Calculated properties

compound, space group, case, method, remark, result, experiment
K2ZrCu2S4, No. 12, keeping the K2ThCu2S4 lattice, DFT-PBEsol, -, computed band gap 0.2 eV, -
Ge2AlTaO6, No. 146, -, GAM, -, computed band gap 2.2 eV, -
CaPb2Te3, No. 71, "ε_[010] = -1%, uniaxial", DFT-r2SCAN, -, computed band gap 1.5 eV, -
TaRuCo2, No. 123, "ε_[100] = +1.2%, uniaxial", DFT-PBEsol, -, lowest optical phonon at the zone centre (negative if imaginary) 141.5 cm⁻¹, -
Rb3CrS4, No. 217, -, SevenNet-l3i5 (machine-learned potential), -, lowest optical phonon at the zone centre (negative if imaginary) 37.47 cm⁻¹, -
MgIn2S4, No. 186, "ε_[1-100] = -0.5%, uniaxial", HSE06@PBE, -, computed band gap 1.5 eV, -
PbTa5C3Ge3, No. 156, -, DFT-r2SCAN, -, density of states within about 0.4 eV of the Fermi level 0.525 states/eV per atom, -
Ti2Cl3Br3, No. 38, -, r2SCAN+D3(BJ), -, energy of formation -1.8 eV per atom, -
L12-ordered CoPt3, -, +2% isotropic strain within the (110) plane, PBEsol+SOC, -, net moment 0.7 μB per atom, unstrained Co0.25Pt0.75 (Pm-3m): saturation moment per atom = 0.61 μB
Cu4In3Bi, No. 12, -, r2SCAN+SOC, -, density of states within about 0.4 eV of the Fermi level 0.373 states/eV per atom, -
Mn3Co3Ni2, No. 71, -, DFT-HSE06, doubtful: the cell isn't fully relaxed, energy of formation -0.1 eV per atom, -
Sc2Sb4O8BrCl, No. 139, -, evGW@r2SCAN, -, computed smallest direct gap 2.744 eV, -